Computed values

## monoclinic InAlS3 (#8), uniaxial strain ∥ [010]: -2%
PBE+D3(BJ) results
electron effective mass: 0.40 m0

## orthorhombic Pb5SSe4 (#71), uniaxial strain ∥ [001]: +3.6%
r2SCAN meta-GGA results
mean atomic volume: 29 Å³ per atom

## 1T-HfSe2
GW (G0W0@PBEsol) results
calculated E_g^dir: 2.066 eV
measured: smallest direct gap 2.02 eV (1T, reflectivity)

## cotunnite HfO2 (#62), at 4.5 GPa
PBE0@PBE results
calculated E_gap: 5.8 eV
measured: HfO2 (P21/c) at ambient pressure: band gap 5.9 eV

## orthorhombic NiAl5 (#38)
DFT (PBEsol) results
mean atomic volume: 15 Å³ per atom

## hexagonal InNbC2 (#186), biaxial ε_∥ = -4.5%, (0001) plane
HSE06@PBE results
calculated E_g^dir: 2.044 eV

## Ga3Al2P4As (Cm)
DFT (PBEsol) results
shortest P–neighbor distance in the first coordination shell: 2.354 Å
maximum first-shell P–neighbour separation r_max: 2.373 Å

## monoclinic BaGdBr5 (#15)
PBE+U results
highest spin magnetic moment among all atomic sites: 6.860 μ_B

## trigonal TiSiC2 (#156)
revPBE results
electron effective mass: 0.26 m0

## rhombohedral NiAg (#166), biaxial ε_∥ = +2%, (11-20) plane
DFT (PBE) results
mean atomic volume: 15 Å³ per atom

## orthorhombic MgZn3O4 (#38), -3.6% (010) biaxial strain, out-of-plane dimension fixed
DFT (PBEsol) results
m_h* (harmonic average over directions): 0.647 m0
strain-induced change in total energy: 34.63 meV per atom
direction-averaged in-plane stress σ_ip (positive for tension): -13.14 GPa

## rutile NbO2
DFT (PBEsol) results
mean atomic volume: 12 Å³ per atom
measured: NbO2 (I41/a): volume 11.72 Å³/atom (diffraction)

## cubic Fe13Sn3 (#221), at 2.5 GPa
DFT (PBEsol) results
electronic DOS in a window of about ±0.4 eV centered on the Fermi energy: 0.894 states/eV per atom
spin polarization P close to the Fermi level: -23.28 %
highest spin magnetic moment among all atomic sites: 2.600 μ_B

## cubic NbMnCoGa (#216)
DFT (PBEsol) results
remark: without LO-TO splitting
ω_max(Γ): 268 cm⁻¹

## rhombohedral In6AlSb5As2 (#160)
r2SCAN meta-GGA results
calculated E_gap: 0.0 eV

## tetragonal LiCuO (#139), [110], [001] shear strain component = +1.12%
PBEsol+D3(BJ) results
calculated E_g^dir: 1.780 eV

## AlB2N2P (P3m1)
MACE-MPA-0 (machine-learned potential) results
formation energy: -0.6 eV per atom

## tetragonal AgCuGa2Se4 (#82)
DFT (PBEsol) results
lattice parameter a: 5.738 Å
unit-cell edge length c: 11.21 Å
density ρ: 5.641 g/cc
mean nearest-neighbour distance: 2.435 Å
shortest Ag–neighbor distance in the first coordination shell: 2.577 Å
maximum first-shell Ag–neighbour separation r_max: 2.577 Å

## Pt2GeSi (Pmma)
DFT (PBE) results
mean atomic volume: 16 Å³ per atom

## tetragonal Cs3MgBr5 (#140)
DFT (PBEsol) results
formation energy: -1.9 eV per atom

## tetragonal BaPb2Sn3O9 (#123), uniaxial strain ∥ [110]: +4.5%
DFT (PBEsol) results
strain-induced change in total energy: 17.61 meV per atom
σ (uniaxial, tension positive): 9.298 GPa

## tetragonal Sr2CdFeO4 (#139), biaxial ε_∥ = -1.6%, (100) plane
DFT (PBEsol) results
unit-cell edge length c: 6.590 Å
density ρ: 6.142 g/cc
mean nearest-neighbour distance: 2.099 Å
shortest Cd–neighbor distance in the first coordination shell: 2.223 Å
maximum first-shell Cd–neighbour separation r_max: 2.223 Å
ε_zz (z normal to the (100) plane): 0.770 %

## rhombohedral Ni4GeSi3 (#146), biaxial ε_∥ = +1.5%, (0001) plane
MACE-MPA-0 (machine-learned potential) results
strain-induced change in total energy: 3.607 meV per atom
direction-averaged in-plane stress σ_ip (positive for tension): 3.208 GPa

## cubic BaSrHf2O6 (#225)
DFT (PBEsol) results
lowest optical-branch frequency at the BZ center (negative for an imaginary mode): -131.4 cm⁻¹